At the r2SCAN level, Tm6IrPt6Au [R-3] (remark: 4f levels left out) shows a calculated energy band gap of 0.00 eV.
According to r2SCAN+rVV10, orthorhombic In3As2P [#44] has a calculated energy band gap of 0.41 eV. When In3As2P (alloy, F-43m) is measured, the band gap is 0.7 eV (0 K, transmission edge and photoluminescence).
At the DD-RSH-CAM with spin-orbit coupling level, monoclinic Sb2S5 [#4] shows a calculated energy band gap of 1.95 eV.
According to HSE06, LiCdAl3Sb4 [P-42m] has a calculated energy band gap of 1.32 eV.
According to HSE06, KNaNb2Se4 [P-3m1] has a calculated energy band gap of 1.12 eV.
At the HSE06 level, trigonal BeHfN2 [#156] shows a calculated energy band gap of 3.10 eV.
At the HSE06 level, orthorhombic KSi3As3 [#31] shows a calculated energy band gap of 1.48 eV.
At the r2SCAN level, Hf3Se4 [P63/m] shows a calculated energy band gap of 0.00 eV.
At the HSE06 level, SnTa2O6 [R3m] shows a calculated energy band gap of 3.78 eV.
According to r2SCAN, Li2BC [P-6m2] has a calculated energy band gap of 0.00 eV.
At the optB86b-vdW level, rhombohedral LaN [#160] shows a calculated energy band gap of 0.70 eV.
According to r2SCAN+rVV10, monoclinic ScAsSe2S [#11] has a calculated energy band gap of 1.12 eV.
According to HSE06, grossite (CaAl4O7) has a calculated energy band gap of 5.83 eV.
At the HSE06 level, rhombohedral NaDy2TaO6 [#146] (remark: 4f levels left out) shows a calculated energy band gap of 5.55 eV.
According to HSE06, Fe3RuS8 [R-3] has a calculated energy band gap of 1.99 eV.
At the HSE06 level, ScNbO4 [I41md] shows a calculated energy band gap of 4.27 eV. As measured, ScNbO4 (monoclinic wolframite-type, P2/c) has a band gap of 4.8 eV (powder, UV-vis diffuse reflectance).
At the HSE06 level, orthorhombic Tl2Hg2ZnS4 [#60] shows a calculated energy band gap of 1.68 eV.
According to HSE06, PdF2-type NiF2 [Pa-3] has a calculated energy band gap of 5.92 eV. In the lab, NiF2 (P42/mnm) shows a band gap of 9.0 eV.
According to HSE06, Sr4SiBi4 [P-43n] has a calculated energy band gap of 0.71 eV.
According to r2SCAN, tetragonal PdPtAl4 [#123] has a calculated energy band gap of 0.00 eV.
According to r2SCAN, rhombohedral Sc6ZrN7 [#148] has a calculated energy band gap of 0.00 eV.
At the PBEsol level, monoclinic TiTa2Nb2N6 [#12] shows a calculated energy band gap of 0.00 eV.
At the G0W0 with spin-orbit coupling level, cubic Ba2InTaO6 [#225] shows a calculated energy band gap of 6.31 eV.
At the HSE06 with spin-orbit coupling level, zinc blende Ge0.5Si0.5 [#216] shows a calculated energy band gap of 1.02 eV. Experiment gives Ge0.5Si0.5 (alloy, amorphous) an optical gap of 1.43 eV (film, hydrogenated a-Si,Ge:H, about 50 at.% Ge, magnetron sputtered, Tauc plot).
According to HSE06, orthorhombic Sr3ScAs3 [#64] has a calculated energy band gap of 1.95 eV.
At the HSE06 level, Zr3TaO3NS4 [P21] shows a calculated energy band gap of 3.03 eV.
At the HSE06 level, aragonite-type NdBO3 (remark: 4f levels left out) shows a calculated energy band gap of 6.39 eV.
According to HSEsol, MgCd3Si4P8 [Cc] has a calculated energy band gap of 2.33 eV.
At the HSE06 level, monoclinic ordered Mg2.75Hg0.25As2 [#9] shows a calculated energy band gap of 1.64 eV.
According to HSE06, tetragonal Na2CuAsS4 [#82] has a calculated energy band gap of 2.39 eV.
According to HSE06, monoclinic Be2Mn2Al3Rh5Se16 [#10] has a calculated energy band gap of 1.29 eV.
According to HSE06, monoclinic BiCd2SbI4 [#10] has a calculated energy band gap of 1.07 eV.